DFT results

## Na2ZnGe2Se6 (space group No. 69)
DD-r2SCANH results
calculated max. energy gap near EF: 2.910 eV
calculated gap between the highest occupied and lowest unoccupied levels: 2.910 eV
observed: Na2ZnGe2Se6 (tetragonal): band gap = 2.36 eV

## rock salt hafnium nitride (space group No. 225)
hybrid DFT (HSE06) results
calculated energy band gap: 0.00 eV
observed: band gap = 0 eV (a metal, no gap)

## HfTiZr4Ga4 (space group No. 83)
hybrid DFT (HSE06) results
Poisson's ratio (Voigt–Reuss–Hill average): 0.234
polycrystalline longitudinal sound velocity: 5.503 km s⁻¹
S-wave velocity of the polycrystalline material: 3.242 km s⁻¹
elastic-constant Debye temperature TD: 398.1 K

## Ti3SiO8 (space group No. 6), Bi(Ti) (site 3 of 3), 1-in-6 replacement
r2SCAN50 results
calculated gap between the highest occupied and lowest unoccupied levels: 4.015 eV
total spin magnetic moment of the cell: 1 Bohr magnetons
largest on-site spin moment: 0.200 Bohr magnetons

## strontium phosphide (space group No. 164), (10-10) facet, 17.6 Å slab
DFT (r2SCAN) results
conduction band minimum below the vacuum level: 2.99 eV

## Ga6AlP3As4 (space group No. 8)
DFT (PBEsol) results
calculated max. energy gap near EF: 0.944 eV
calculated gap between the highest occupied and lowest unoccupied levels: 0.944 eV

## Mg3Cd3S2Se4 (space group No. 156), Cl(S) (next to 4 Mg), 1-in-8 replacement
LAK results
remark: doubtful: the moment doesn't fit the electron count, so bands are partly filled on this k-mesh
total spin magnetic moment of the cell: 0.556 Bohr magnetons
largest on-site spin moment: 0.019 Bohr magnetons

## Co4B6O13 (space group I-43m), S substituting for O (4-fold site), 1 in 26
HSE12s results
remark: not the ground state
calculated max. energy gap near EF: 5.278 eV
calculated gap between the highest occupied and lowest unoccupied levels: 5.278 eV
total spin magnetic moment of the cell: 24 Bohr magnetons
largest on-site spin moment: 2.705 Bohr magnetons

## Hf6HgPb2 (space group No. 189)
HISS results
calculated energy band gap: 0.00 eV

## SnPt4Se10 (space group No. 164), S(Se) (site 5 of 5), with 10% sulfur
HISS results
density of states within about 0.4 eV of the Fermi energy: 0.048 states/eV per atom

## Pt11Al5 (space group No. 10), Ir(Pt) (site 1 of 7), 1-in-22 replacement
DFT (r2SCAN) results
ΔE_sub: 0.67 eV

## Fe4PtNi (space group Pmmm)
hybrid DFT (HSE06) results
remark: doubtful: it includes the strain energy of another functional's geometry
formation enthalpy: -0.18 eV per atom

## Sc2CuSi3 (space group No. 69), Zn(Cu), 1-in-6 replacement
r2SCAN-L results
remark: doubtful: it includes the strain energy of another functional's geometry
ΔE_sub: 0.64 eV

## RbC2O2 (space group No. 2), Si(C), 1-in-12 replacement
DFT-LDA results
remark: doubtful: it includes the strain energy of another functional's geometry
ΔE_sub: 0.03 eV

## Mg2Zn2Se3Te (space group Cm), (010) surface, 6.3 Å film
hybrid DFT (HSE06) results
calculated energy band gap: 3.14 eV

## WAu9Sn2 (space group No. 146), distant dopant pair
DFT (r2SCAN) results
density of states within about 0.4 eV of the Fermi energy: 0.463 states/eV per atom

## Zr5Ti3N8 (space group Cmm2), neutral N vacancy (site 2 of 4), 32-atom cell, from the pure elements
PET-OMAD-S (machine-learned potential) results
formation energy E_f: 2.91 eV

## Sc3Zn4Al2 (space group C2/m), (001) surface, 14.5 Å film
r2SCAN+D3(BJ)-ATM results
work function φ: 3.79 eV

## BiGaSnTe (space group R3m), neutral Bi-on-Ga antisite, 28-atom cell, from the pure elements
rMS-RPBEl results
remark: doubtful: it includes the strain energy of another functional's geometry
formation energy E_f: 0.86 eV

## Ga3Al4N7 (space group No. 8), Fe(Ga) (site 3 of 3), 1-in-6 replacement
GW (G₀W₀@r2SCAN) results
calculated max. energy gap near EF: 3.276 eV
calculated gap between the highest occupied and lowest unoccupied levels: 3.276 eV

## Sc6Sb2As3Te (space group No. 12), Sc(Sb)^0, 36-atom simulation cell, with respect to the elemental phases
DFT (PBEsol) results
formation energy E_f: 3.48 eV

## Rb2CdNiF6 (space group No. 225), In(Ni), 1-in-4 replacement
DFT (PBEsol) results
remark: not the ground state
total spin magnetic moment of the cell: 5.074 Bohr magnetons
largest on-site spin moment: 1.500 Bohr magnetons

## CdZnO2 (space group P-4m2), neutral Cd-on-Zn antisite, 32-atom cell
DFT (PBEsol) results
calculated gap between the highest occupied and lowest unoccupied levels: 0.000 eV

## MgY3O (space group R-3m), Ca substituting for Mg, 1 in 7
hybrid DFT (HSE06) results
ΔE_sub: 1.99 eV